Computed values

We ran r²SCAN+rVV10 on KOs$_2$O$_6$ in Fd$\bar{3}$m and found that its compressional wave velocity v$_p$ is 5.91 km/s, its transverse sound velocity is 3.46 km/s and its T$_{Debye}$ is 471 K. Measurements on it find a Debye temperature of 280 K (β-pyrochlore).
We ran vdW-DF-cx on Ag$_2$WO$_4$ (disilver tungstate) in Pnn2 (remark: without LO-TO splitting) and found that its highest optical phonon frequency at Γ is 855 cm^-1. As measured, Ag2WO4 (Fd-3m) has a highest zone-centre phonon of 912 cm⁻¹ (powder, micro-Raman).